Relaxed structures from a DFT study of Au on Ta's site in Ta3N5 (Cmcm)

They can include metastable forms and reference structures, such as a clean host or a free molecule. Learned potentials proposed many of the starting structures, and made any amorphous part.

A periodic cell (AuN50Ta29, charge -2), relaxed in r2SCAN with forces of up to 0.14 eV/Å left:
80
Lattice="0 -10.2616 0 0 0 10.2984 -9.6807 -5.1308 0" pbc="T T T"
Ta -3.85 -11.617 0.631
Ta -9.677 -6.48 0.557
Ta -5.804 -6.488 0.618
Ta -1.942 -6.481 0.587
Ta -7.73 -11.627 0.65
N -0.01 -7.078 0.732
N -5.793 -12.21 0.768
N -7.75 -7.076 0.775
N -3.879 -7.087 0.753
N -1.922 -1.939 0.772
N -9.594 -14.89 1.133
N -7.74 -9.774 1.243
N -3.878 -9.765 1.232
N -5.777 -4.639 1.231
N -1.937 -4.639 1.21
N -7.746 -12.718 2.549
Ta -0.05 -8.266 2.503
N -0.013 -2.505 2.55
Ta -7.772 -8.245 2.573
Ta -3.882 -8.233 2.566
N -5.803 -7.555 2.57
N -1.945 -7.518 2.56
Ta -5.827 -3.11 2.567
Ta -1.953 -3.15 2.572
N -3.871 -2.435 2.565
N -0.423 -9.933 3.58
N -7.751 -9.792 3.928
N -3.877 -9.764 3.921
N -1.901 -4.688 3.923
N -5.843 -4.629 3.946
N -7.754 -7.081 4.336
N -9.636 -12.318 4.365
N -5.801 -12.21 4.374
N -3.878 -7.077 4.372
N -1.967 -2.01 4.388
Ta -3.867 -11.608 4.537
Ta -5.83 -6.501 4.524
Ta -0.054 -1.362 4.459
Ta -7.714 -11.628 4.591
Ta -1.935 -6.567 4.582
Au -9.331 -14.18 5.329
Ta -1.925 -3.777 5.744
Ta -7.747 -8.881 5.76
Ta -3.849 -8.852 5.778
Ta -5.783 -3.76 5.795
N -9.68 -8.347 5.879
N -5.813 -8.246 5.888
N -2 -8.214 5.95
N -3.863 -3.152 5.918
N -7.644 -13.321 6.055
N -9.429 -5.719 6.26
N -7.685 -10.703 6.397
N -3.843 -10.731 6.37
N -5.794 -5.607 6.382
N -1.953 -5.603 6.387
Ta -3.839 -12.256 7.721
N -7.735 -7.853 7.727
Ta -1.895 -7.174 7.678
Ta -9.647 -7.094 7.659
Ta -5.805 -7.145 7.719
N -1.912 -2.679 7.711
N -5.753 -12.941 7.772
Ta -7.74 -12.246 7.788
N -3.915 -7.849 7.756
N -9.66 -12.721 7.922
N -0.032 -0.453 9.011
N -7.702 -10.709 9.113
N -3.872 -10.73 9.079
N -5.803 -5.598 9.073
N -1.98 -5.591 9.066
N -9.67 -8.259 9.526
N -1.958 -8.3 9.538
N -7.705 -13.413 9.569
Ta -0.006 -8.837 9.597
N -5.825 -8.267 9.563
Ta -1.924 -3.752 9.65
N -3.841 -3.135 9.559
Ta -7.75 -8.87 9.689
Ta -3.889 -8.875 9.667
Ta -5.784 -3.742 9.666

A periodic cell (AuN50Ta29, charge -2), relaxed in r2SCAN with forces of up to 0.16 eV/Å left:
80
Lattice="0 -10.2616 0 0 0 10.2984 -9.6807 -5.1308 0" pbc="T T T"
Ta -7.737 -11.61 0.62
Ta -3.87 -11.612 0.639
Ta -5.823 -6.487 0.647
Ta -1.949 -6.485 0.642
Ta -0.002 -1.337 0.578
N -0.005 -7.064 0.748
N -5.807 -12.213 0.78
N -7.765 -7.066 0.785
N -3.89 -7.082 0.782
N -1.937 -1.943 0.788
N -0.058 -9.743 1.143
N -7.75 -9.769 1.239
N -5.806 -4.632 1.249
N -3.903 -9.765 1.251
N -1.953 -4.638 1.25
Ta -0.007 -8.241 2.531
N -7.75 -12.658 2.587
Ta -7.772 -8.267 2.589
Ta -3.893 -8.232 2.587
N -5.821 -7.561 2.583
N -1.947 -7.554 2.583
Ta -5.824 -3.096 2.592
Ta -1.942 -3.118 2.588
N -0.006 -2.51 2.56
N -3.883 -2.424 2.588
N -9.519 -15.066 3.557
N -7.787 -9.804 3.944
N -1.921 -4.662 3.945
N -5.826 -4.628 3.944
N -3.863 -9.759 3.95
N -5.804 -12.206 4.393
N -0.024 -7.169 4.416
N -7.742 -7.111 4.388
N -3.897 -7.073 4.389
N -1.939 -1.955 4.375
Ta -3.855 -11.617 4.545
Ta -9.662 -6.473 4.482
Ta -7.736 -11.674 4.592
Ta -5.828 -6.476 4.553
Ta -1.968 -6.518 4.598
Au -0.117 -8.985 5.509
Ta -7.76 -8.897 5.769
Ta -3.893 -8.872 5.804
Ta -1.937 -3.754 5.766
Ta -5.825 -3.729 5.806
N -5.825 -8.264 5.925
N -0.003 -3.219 5.919
N -3.869 -3.126 5.918
N -7.683 -13.348 5.976
N -2.039 -8.193 6.014
N -0.084 -0.574 6.31
N -7.69 -10.721 6.406
N -3.868 -10.731 6.395
N -5.835 -5.598 6.393
N -1.999 -5.576 6.41
Ta -7.755 -12.275 7.724
Ta -3.859 -12.266 7.734
N -7.757 -7.833 7.745
Ta -5.825 -7.129 7.741
N -1.942 -2.698 7.745
Ta -0.011 -1.977 7.69
N -5.773 -12.965 7.768
N -3.931 -7.828 7.78
Ta -1.925 -7.124 7.767
N -0.009 -7.562 7.948
N -9.661 -5.582 9.033
N -7.701 -10.715 9.095
N -3.881 -10.726 9.094
N -5.808 -5.596 9.095
N -2.001 -5.58 9.111
N -7.721 -13.415 9.566
Ta -0.01 -8.833 9.614
N -5.839 -8.262 9.584
N -1.976 -8.284 9.566
N -3.864 -3.13 9.578
N -0.013 -3.131 9.554
Ta -7.766 -8.872 9.679
Ta -3.906 -8.869 9.687
Ta -5.805 -3.744 9.692
Ta -1.947 -3.739 9.696

A periodic cell (AuN50Ta29, charge -4), relaxed in r2SCAN with forces of up to 0.12 eV/Å left:
80
Lattice="0 -10.2616 0 0 0 10.2984 -9.6807 -5.1308 0" pbc="T T T"
Ta -7.745 -11.669 0.602
Ta -3.857 -11.652 0.62
Ta -9.679 -6.481 0.618
Ta -5.814 -6.524 0.625
Ta -1.923 -6.532 0.597
N -3.882 -7.118 0.748
N -0.001 -7.097 0.708
N -5.796 -12.249 0.753
N -7.751 -7.111 0.757
N -1.93 -1.983 0.756
N -0.007 -9.752 1.129
N -7.765 -9.821 1.234
N -3.904 -9.795 1.22
N -5.784 -4.665 1.219
N -1.926 -4.689 1.234
N -5.828 -7.568 2.544
N -3.855 -2.427 2.546
N -7.721 -12.723 2.551
Ta -7.779 -8.276 2.574
Ta -0.014 -8.274 2.63
Ta -3.904 -8.248 2.559
N -1.963 -7.602 2.555
Ta -5.799 -3.113 2.565
Ta -1.928 -3.147 2.575
N -0.004 -2.526 2.555
N 0 -9.829 3.741
N -7.677 -9.787 3.915
N -3.889 -9.777 3.908
N -2.002 -4.659 3.913
N -5.779 -4.646 3.907
N -0.001 -6.93 4.231
N -5.768 -12.223 4.33
N -3.915 -7.086 4.33
N -7.756 -7.09 4.351
N -1.927 -1.965 4.36
Ta -7.77 -11.699 4.538
Ta -3.848 -11.622 4.533
Ta -1.913 -6.568 4.538
Ta -5.832 -6.488 4.535
Ta 0 -1.256 4.506
Ta -7.744 -8.905 5.711
Ta -3.874 -8.857 5.741
Ta -1.933 -3.775 5.712
Ta -5.806 -3.724 5.746
N -7.635 -13.297 5.871
N -9.679 -8.435 5.923
N -5.816 -8.259 5.891
N -2.044 -8.171 5.877
N -3.857 -3.129 5.894
N -7.677 -10.719 6.37
N -3.839 -10.732 6.368
N -9.674 -5.849 6.373
N -5.848 -5.602 6.367
N -1.991 -5.592 6.368
Au -9.659 -14.203 6.883
Ta -1.959 -7.142 7.645
N -5.744 -12.986 7.743
Ta -7.699 -12.258 7.655
Ta -3.839 -12.285 7.717
N -7.725 -7.909 7.744
Ta -9.673 -7.277 7.714
Ta -5.828 -7.156 7.721
N -1.95 -2.775 7.743
N -3.934 -7.856 7.753
N -9.673 -12.435 8
N -7.576 -10.754 9.081
N -3.857 -10.751 9.062
N -9.665 -5.74 9.092
N -5.814 -5.623 9.063
N -2.095 -5.628 9.082
N -7.718 -13.451 9.524
N -1.954 -8.331 9.511
Ta -0.001 -8.9 9.588
N -5.815 -8.286 9.564
N -0.001 -3.277 9.57
N -3.868 -3.149 9.565
Ta -7.739 -8.928 9.687
Ta -3.88 -8.898 9.665
Ta -5.806 -3.773 9.669
Ta -1.951 -3.799 9.681

A periodic cell (AuN50Ta29, charge -2), relaxed in r2SCAN with forces of up to 0.16 eV/Å left:
80
Lattice="0 -10.2616 0 0 0 10.2984 -9.6807 -5.1308 0" pbc="T T T"
Ta -7.73 -11.627 0.619
Ta -3.859 -11.629 0.635
Ta -9.672 -6.482 0.571
Ta -5.811 -6.497 0.635
Ta -1.939 -6.495 0.623
N 0 -7.078 0.735
N -5.799 -12.226 0.773
N -7.752 -7.082 0.774
N -3.88 -7.095 0.769
N -1.926 -1.954 0.778
N -0.002 -9.756 1.133
N -7.741 -9.784 1.234
N -3.89 -9.778 1.239
N -1.944 -4.651 1.236
N -5.792 -4.646 1.24
Ta -0.012 -8.251 2.524
N -0.001 -2.526 2.547
N -7.744 -12.683 2.578
Ta -7.767 -8.274 2.576
Ta -3.886 -8.243 2.573
N -5.811 -7.572 2.572
N -1.94 -7.552 2.574
Ta -5.816 -3.111 2.58
Ta -1.935 -3.138 2.576
N -3.872 -2.437 2.576
N -0.007 -9.948 3.549
N -7.77 -9.81 3.935
N -3.857 -9.772 3.935
N -1.91 -4.681 3.936
N -5.821 -4.641 3.938
N -5.792 -12.218 4.38
N -0.001 -7.182 4.407
N -7.743 -7.108 4.367
N -3.89 -7.088 4.378
N -1.937 -1.981 4.372
Ta -3.848 -11.626 4.54
Ta -9.676 -6.489 4.48
Ta -5.826 -6.494 4.543
Ta -7.723 -11.677 4.585
Ta -1.957 -6.546 4.588
Au -0.004 -8.991 5.519
Ta -7.75 -8.909 5.756
Ta -3.876 -8.883 5.786
Ta -1.926 -3.775 5.752
Ta -5.805 -3.749 5.794
N -9.675 -8.36 5.907
N -5.817 -8.271 5.911
N -3.858 -3.143 5.912
N -7.659 -13.349 5.978
N -2.024 -8.215 5.983
N -9.678 -5.716 6.306
N -7.684 -10.729 6.4
N -3.853 -10.744 6.385
N -5.819 -5.612 6.384
N -1.986 -5.595 6.399
Ta -7.742 -12.279 7.733
Ta -3.847 -12.276 7.728
N -7.744 -7.85 7.741
Ta -9.675 -7.123 7.686
Ta -5.814 -7.146 7.73
Ta -1.916 -7.147 7.738
N -1.928 -2.708 7.737
N -5.76 -12.972 7.764
N -3.918 -7.844 7.768
N -9.677 -12.711 7.934
N -9.67 -5.596 9.025
N -7.689 -10.727 9.091
N -3.872 -10.739 9.086
N -5.8 -5.61 9.083
N -1.99 -5.598 9.092
N -0.001 -3.148 9.548
N -7.711 -13.426 9.559
Ta -0.003 -8.846 9.603
N -5.827 -8.276 9.573
N -1.964 -8.3 9.553
N -3.853 -3.145 9.57
Ta -7.754 -8.884 9.673
Ta -3.896 -8.883 9.674
Ta -5.794 -3.757 9.678
Ta -1.936 -3.756 9.678

A periodic cell (AuN100Ta59, charge -2), relaxed in r2SCAN:
160
Lattice="5.8084 -5.1308 10.2984 5.8084 -5.1308 -10.2984 13.553 5.1308 0" pbc="T T T"
Ta 15.492 -1.37 -9.684
N 13.558 -1.973 -9.559
N 5.798 -4.658 -9.034
N 15.486 -2.435 -7.751
Ta 9.705 -3.112 -7.741
Ta 13.564 -3.118 -7.737
N 11.638 -2.43 -7.745
N 13.549 -4.653 -6.381
N 9.697 -4.646 -6.384
N 15.481 0.484 -6.386
N 6.059 -4.649 -6.347
N 17.402 -1.993 -5.955
N 9.719 -1.944 -5.961
N 13.562 -1.977 -5.924
N 21.283 -1.978 -5.882
Ta 9.664 -6.496 -5.76
Ta 11.63 -1.357 -5.775
Ta 15.493 -1.355 -5.759
Ta 7.743 -1.343 -5.826
Ta 19.328 -1.332 -5.738
Ta 17.413 -3.786 -4.552
Ta 9.705 -3.74 -4.559
Ta 13.56 -3.763 -4.542
N 7.855 -2.94 -4.468
Ta 15.515 1.404 -4.545
N 19.348 -3.254 -4.376
N 15.48 -3.16 -4.397
N 3.802 -3.054 -4.422
N 11.626 -3.149 -4.396
N 13.554 1.993 -4.383
Au 6.239 -4.108 -4.261
N 9.637 -5.592 -3.919
N 13.546 -5.614 -3.925
N 18.854 -0.707 -3.925
N 11.629 -0.477 -3.927
N 15.508 -0.479 -3.931
N 7.753 -0.43 -3.915
Ta 3.9 -2.078 -2.66
N 11.613 -7.83 -2.559
Ta 13.554 -7.156 -2.57
Ta 9.673 -7.145 -2.568
N 5.877 -2.786 -2.566
N 17.382 -2.8 -2.555
N 9.695 -2.702 -2.563
N 13.556 -2.698 -2.578
N 21.29 -2.702 -2.569
Ta 19.298 -2.077 -2.575
Ta 7.77 -1.989 -2.6
Ta 11.621 -2.013 -2.574
Ta 15.488 -2.015 -2.584
N 11.626 2.428 -2.57
N 15.49 2.436 -2.554
Ta 13.565 3.114 -2.566
N 9.69 -5.62 -1.217
N 13.559 -5.613 -1.231
N 17.415 -5.625 -1.228
N 21.312 -5.613 -1.232
N 3.894 -0.502 -1.242
N 7.748 -0.482 -1.227
N 11.616 -0.484 -1.231
N 15.496 -0.48 -1.231
N 19.417 -0.514 -1.236
N 9.683 -8.295 -0.753
N 13.554 -8.299 -0.757
N 3.899 -3.179 -0.789
N 11.622 -3.158 -0.757
N 9.687 1.965 -0.769
N 13.56 1.965 -0.755
N 7.767 -3.16 -0.743
N 15.474 -3.152 -0.748
N 19.344 -3.196 -0.739
Ta 11.618 -8.895 -0.584
Ta 5.838 -3.789 -0.632
Ta 9.686 -3.769 -0.611
Ta 13.553 -3.765 -0.615
Ta 17.404 -3.775 -0.616
Ta 21.293 -3.762 -0.623
Ta 7.75 1.371 -0.624
Ta 11.625 1.368 -0.622
Ta 15.51 1.375 -0.624
Ta 9.687 -6.513 0.636
Ta 13.565 -6.499 0.62
Ta 17.427 -6.505 0.612
Ta 3.885 -1.376 0.582
Ta 7.748 -1.382 0.613
Ta 11.609 -1.375 0.619
Ta 15.486 -1.36 0.617
Ta 19.36 -1.379 0.616
Ta 13.562 3.758 0.637
N 15.501 -7.108 0.739
N 17.418 -1.976 0.75
N 11.629 -7.101 0.769
N 5.813 -1.992 0.756
N 9.68 -1.976 0.77
N 13.549 -1.956 0.758
N 21.297 -1.976 0.753
N 11.622 3.157 0.753
N 15.502 3.158 0.754
N 5.795 -4.666 1.233
N 9.691 -4.659 1.232
N 17.404 -4.662 1.237
N 21.285 -4.655 1.22
N 13.557 -4.642 1.224
N 3.889 0.472 1.212
N 7.748 0.478 1.217
N 11.61 0.476 1.216
N 15.496 0.489 1.227
Ta 11.644 -8.212 2.624
N 9.674 -7.602 2.563
N 13.599 -7.536 2.55
Ta 5.795 -3.119 2.576
Ta 9.665 -3.135 2.596
Ta 13.557 -3.092 2.576
Ta 17.422 -3.109 2.568
Ta 21.292 -3.114 2.572
N 3.87 -2.425 2.584
N 7.736 -2.436 2.576
N 11.61 -2.441 2.575
N 15.492 -2.41 2.569
N 19.347 -2.431 2.561
Ta 11.614 2.02 2.563
Ta 15.487 2.025 2.587
N 13.554 2.684 2.572
N 5.796 -4.643 3.933
N 9.612 -4.647 3.937
N 13.616 -4.585 3.923
N 17.447 -4.638 3.924
N 11.592 0.471 3.907
N 15.513 0.49 3.923
N 11.636 -6.913 4.208
N 21.278 -1.96 4.347
N 5.8 -1.964 4.392
N 9.67 -1.962 4.384
N 17.428 -1.97 4.38
N 13.556 -1.917 4.374
Ta 7.736 -1.372 4.532
Ta 11.608 -1.376 4.522
Ta 15.495 -1.358 4.532
Ta 19.365 -1.37 4.535
Ta 9.72 -6.559 4.561
Ta 9.679 -3.782 5.746
Ta 5.806 -3.759 5.776
Ta 17.438 -3.752 5.765
Ta 13.564 -3.75 5.76
Ta 15.483 1.377 5.774
N 7.741 -3.163 5.917
N 11.616 -3.161 5.9
N 3.877 -3.144 5.919
N 15.502 -3.148 5.908
N 9.746 -5.604 6.396
N 11.587 -0.495 6.369
N 15.524 -0.481 6.374
N 19.366 -0.476 6.385
N 9.677 -2.698 7.726
N 13.558 -2.676 7.725
Ta 11.612 -2.027 7.716
Ta 15.499 -2.015 7.72
N 19.369 -0.481 9.091
N 11.622 -3.177 9.524
Ta 9.687 -3.786 9.659

A periodic cell (AuN100Ta59), relaxed in r2SCAN with forces of up to 0.12 eV/Å left:
160
Lattice="5.8084 -5.1308 10.2984 5.8084 -5.1308 -10.2984 13.553 5.1308 0" pbc="T T T"
Ta 15.488 -1.369 -9.675
N 13.552 -1.972 -9.533
N 5.807 -4.65 -9.03
Ta 9.681 -3.112 -7.722
Ta 13.551 -3.12 -7.722
N 11.618 -2.436 -7.722
N 15.49 -2.438 -7.724
N 9.693 -4.658 -6.379
N 13.553 -4.656 -6.372
N 5.805 -4.629 -6.385
N 15.479 0.473 -6.378
N 9.701 -1.975 -5.907
N 13.559 -1.981 -5.911
N 17.423 -1.983 -5.912
N 21.302 -1.979 -5.913
Ta 9.679 -6.512 -5.773
N 5.807 -1.97 -5.84
Ta 7.784 -1.377 -5.753
Ta 11.632 -1.371 -5.761
Ta 15.495 -1.381 -5.772
Ta 19.362 -1.376 -5.739
Ta 9.707 -3.8 -4.533
Ta 13.559 -3.771 -4.527
Ta 17.428 -3.766 -4.526
Au 5.808 -3.671 -4.528
Ta 15.462 1.33 -4.534
N 3.81 -3.166 -4.382
N 7.806 -3.165 -4.388
N 11.634 -3.159 -4.384
N 15.493 -3.17 -4.385
N 19.364 -3.145 -4.4
N 13.536 1.973 -4.377
N 9.701 -5.636 -3.922
N 13.552 -5.622 -3.92
N 7.801 -0.483 -3.916
N 11.625 -0.485 -3.919
N 15.471 -0.505 -3.922
N 19.366 -0.517 -3.933
N 11.617 -7.848 -2.559
Ta 9.681 -7.161 -2.565
Ta 13.554 -7.155 -2.567
N 5.808 -2.67 -2.592
N 9.697 -2.704 -2.573
N 13.56 -2.713 -2.566
N 17.427 -2.71 -2.57
N 21.3 -2.71 -2.569
Ta 3.848 -2.02 -2.577
Ta 7.773 -2.02 -2.579
Ta 11.632 -2.021 -2.572
Ta 15.5 -2.03 -2.566
Ta 19.366 -1.979 -2.58
N 11.609 2.428 -2.564
N 15.47 2.431 -2.568
Ta 13.544 3.117 -2.565
N 9.679 -5.617 -1.223
N 13.557 -5.618 -1.221
N 17.431 -5.617 -1.222
N 21.293 -5.615 -1.219
N 3.875 -0.483 -1.221
N 7.746 -0.485 -1.223
N 11.623 -0.485 -1.221
N 15.492 -0.486 -1.223
N 19.362 -0.475 -1.216
N 3.873 -3.16 -0.765
N 7.744 -3.161 -0.765
N 11.619 -3.164 -0.756
N 15.493 -3.166 -0.751
N 19.362 -3.15 -0.758
N 9.677 1.968 -0.753
N 9.679 -8.295 -0.747
N 13.552 -8.294 -0.749
N 13.55 1.972 -0.749
Ta 11.615 -8.89 -0.6
Ta 5.808 -3.761 -0.618
Ta 9.683 -3.765 -0.618
Ta 13.555 -3.766 -0.615
Ta 17.431 -3.762 -0.619
Ta 21.292 -3.761 -0.618
Ta 7.742 1.366 -0.614
Ta 11.613 1.366 -0.613
Ta 15.486 1.366 -0.617
Ta 9.678 -6.498 0.624
Ta 13.556 -6.499 0.625
Ta 17.427 -6.5 0.622
Ta 3.874 -1.37 0.619
Ta 7.744 -1.371 0.618
Ta 11.618 -1.372 0.62
Ta 15.489 -1.372 0.621
Ta 19.36 -1.371 0.627
Ta 13.553 3.756 0.634
N 11.616 -7.098 0.76
N 15.49 -7.103 0.767
N 5.809 -1.972 0.761
N 9.68 -1.973 0.763
N 13.553 -1.974 0.765
N 17.425 -1.971 0.766
N 21.296 -1.97 0.768
N 11.615 3.16 0.766
N 15.49 3.159 0.762
N 5.808 -4.648 1.228
N 9.679 -4.647 1.227
N 13.549 -4.649 1.231
N 17.428 -4.65 1.229
N 21.294 -4.648 1.23
N 3.867 0.481 1.23
N 7.741 0.478 1.229
N 11.614 0.478 1.229
N 15.487 0.48 1.226
Ta 11.612 -8.232 2.578
N 9.681 -7.539 2.591
N 13.551 -7.539 2.592
Ta 5.807 -3.117 2.576
Ta 9.679 -3.115 2.577
Ta 13.547 -3.116 2.579
Ta 17.419 -3.117 2.577
Ta 21.29 -3.112 2.575
N 3.875 -2.436 2.572
N 7.747 -2.435 2.575
N 11.616 -2.434 2.578
N 15.486 -2.436 2.578
N 19.359 -2.433 2.578
Ta 11.616 2.013 2.577
Ta 15.485 2.016 2.576
N 13.554 2.698 2.573
N 5.805 -4.652 3.929
N 9.693 -4.657 3.928
N 13.536 -4.657 3.929
N 17.427 -4.65 3.928
N 11.62 0.476 3.927
N 15.486 0.48 3.926
N 5.809 -1.979 4.389
N 9.68 -1.975 4.393
N 13.55 -1.975 4.393
N 17.417 -1.972 4.389
N 21.277 -1.978 4.394
Ta 9.64 -6.505 4.548
Ta 7.743 -1.375 4.534
Ta 11.616 -1.372 4.536
Ta 15.484 -1.368 4.535
Ta 19.347 -1.371 4.541
Ta 5.809 -3.765 5.772
Ta 9.678 -3.764 5.772
Ta 13.554 -3.764 5.771
Ta 17.42 -3.765 5.771
Ta 15.491 1.368 5.772
N 3.874 -3.169 5.914
N 7.743 -3.162 5.915
N 11.616 -3.172 5.917
N 15.486 -3.158 5.915
N 9.626 -5.613 6.383
N 11.623 -0.489 6.379
N 15.482 -0.484 6.379
N 19.355 -0.484 6.383
N 9.678 -2.704 7.73
N 13.55 -2.705 7.73
Ta 11.619 -2.023 7.729
Ta 15.487 -2.018 7.731
N 19.358 -0.48 9.096
N 11.616 -3.164 9.543
Ta 9.68 -3.764 9.685

A periodic cell (AuN100Ta59, charge -4), relaxed in r2SCAN:
160
Lattice="5.8084 -5.1308 10.2984 5.8084 -5.1308 -10.2984 13.553 5.1308 0" pbc="T T T"
Ta 15.491 -1.361 -9.685
N 13.556 -1.965 -9.555
N 5.835 -4.645 -9.156
Ta 9.688 -3.112 -7.725
Ta 13.562 -3.108 -7.733
N 11.638 -2.424 -7.739
N 15.485 -2.425 -7.75
N 5.722 -4.707 -6.589
N 9.679 -4.645 -6.374
N 13.555 -4.65 -6.38
N 15.498 0.482 -6.381
N 9.719 -1.952 -5.95
N 13.566 -1.973 -5.918
N 17.396 -2.025 -5.937
N 21.268 -1.959 -5.89
Ta 9.664 -6.496 -5.762
Ta 7.716 -1.385 -5.773
Ta 11.625 -1.365 -5.77
Ta 15.497 -1.353 -5.751
Ta 19.302 -1.256 -5.782
Ta 13.568 -3.76 -4.54
Ta 17.429 -3.783 -4.549
Ta 9.713 -3.74 -4.528
Ta 15.54 1.408 -4.523
N 15.481 -3.164 -4.387
N 3.831 -3.058 -4.378
N 11.637 -3.14 -4.394
N 7.892 -2.962 -4.406
N 13.556 1.979 -4.402
N 19.35 -3.319 -4.338
Au 6.662 -4.471 -3.984
N 9.753 -5.618 -3.927
N 13.554 -5.613 -3.93
N 18.786 -0.728 -3.932
N 11.626 -0.479 -3.918
N 15.499 -0.484 -3.923
N 7.743 -0.437 -3.907
N 11.623 -7.822 -2.594
Ta 13.562 -7.152 -2.577
Ta 9.683 -7.142 -2.586
N 17.387 -2.792 -2.552
N 13.561 -2.713 -2.568
N 21.292 -2.679 -2.576
Ta 3.924 -2.055 -2.639
Ta 7.736 -1.993 -2.576
Ta 11.622 -2.023 -2.56
Ta 15.491 -2.021 -2.58
Ta 19.306 -2.032 -2.605
N 11.618 2.41 -2.576
Ta 13.566 3.093 -2.579
N 9.727 -2.733 -2.534
N 15.464 2.394 -2.549
N 5.835 -2.471 -2.363
N 9.676 -5.617 -1.228
N 13.566 -5.616 -1.231
N 17.425 -5.625 -1.226
N 21.304 -5.607 -1.235
N 3.808 -0.483 -1.212
N 7.835 -0.469 -1.208
N 11.616 -0.49 -1.223
N 15.489 -0.489 -1.224
N 19.377 -0.489 -1.211
N 9.68 -8.295 -0.775
N 13.556 -8.287 -0.77
N 3.867 -3.188 -0.755
N 9.687 1.98 -0.764
N 13.542 1.958 -0.755
N 7.777 -3.159 -0.721
N 11.64 -3.161 -0.733
N 15.484 -3.157 -0.74
N 19.349 -3.192 -0.728
Ta 11.616 -8.899 -0.639
Ta 9.693 -3.772 -0.62
Ta 13.566 -3.775 -0.608
Ta 17.425 -3.77 -0.62
Ta 5.822 -3.742 -0.645
Ta 21.286 -3.749 -0.631
Ta 7.757 1.373 -0.618
Ta 11.619 1.364 -0.616
Ta 15.496 1.37 -0.625
Ta 9.699 -6.515 0.628
Ta 13.54 -6.518 0.629
Ta 17.42 -6.505 0.617
Ta 3.868 -1.369 0.594
Ta 7.761 -1.376 0.622
Ta 11.618 -1.383 0.628
Ta 15.488 -1.361 0.624
Ta 19.366 -1.361 0.615
Ta 13.555 3.768 0.599
N 11.62 -7.085 0.725
N 15.496 -7.107 0.751
N 5.811 -1.954 0.762
N 9.691 -1.977 0.781
N 13.557 -1.963 0.774
N 17.423 -1.971 0.761
N 21.295 -1.973 0.751
N 11.616 3.164 0.752
N 15.485 3.155 0.76
N 9.703 -4.664 1.233
N 13.561 -4.656 1.229
N 17.404 -4.661 1.239
N 5.804 -4.641 1.23
N 21.291 -4.648 1.219
N 3.894 0.476 1.229
N 7.74 0.487 1.229
N 11.606 0.475 1.219
N 15.476 0.484 1.235
Ta 11.605 -8.27 2.64
N 9.666 -7.579 2.558
N 13.58 -7.575 2.558
Ta 9.673 -3.151 2.596
Ta 5.793 -3.111 2.565
Ta 13.56 -3.119 2.588
Ta 17.427 -3.111 2.569
Ta 21.299 -3.116 2.577
N 11.617 -2.455 2.58
N 3.863 -2.431 2.583
N 7.744 -2.437 2.574
N 15.496 -2.425 2.576
N 19.355 -2.432 2.568
Ta 11.618 2.021 2.568
Ta 15.465 2.034 2.589
N 13.54 2.677 2.556
N 9.628 -4.659 3.94
N 5.805 -4.648 3.919
N 13.604 -4.618 3.928
N 17.445 -4.644 3.925
N 11.601 0.461 3.906
N 15.496 0.489 3.922
N 11.638 -6.94 4.235
N 5.805 -1.965 4.383
N 9.674 -1.962 4.381
N 17.43 -1.968 4.38
N 21.29 -1.972 4.365
N 13.559 -1.933 4.378
Ta 7.738 -1.373 4.528
Ta 11.61 -1.379 4.528
Ta 15.5 -1.36 4.534
Ta 19.374 -1.374 4.529
Ta 9.738 -6.582 4.592
Ta 9.681 -3.784 5.738
Ta 5.806 -3.764 5.759
Ta 13.565 -3.761 5.753
Ta 17.441 -3.76 5.766
Ta 15.468 1.381 5.767
N 3.876 -3.159 5.905
N 7.747 -3.164 5.905
N 11.62 -3.168 5.903
N 15.5 -3.153 5.905
N 9.738 -5.594 6.406
N 11.571 -0.506 6.368
N 15.541 -0.484 6.371
N 19.371 -0.483 6.369
N 9.681 -2.697 7.726
N 13.561 -2.68 7.726
Ta 11.614 -2.029 7.716
Ta 15.499 -2.013 7.716
N 19.358 -0.494 9.035
N 11.622 -3.179 9.529
Ta 9.678 -3.777 9.674
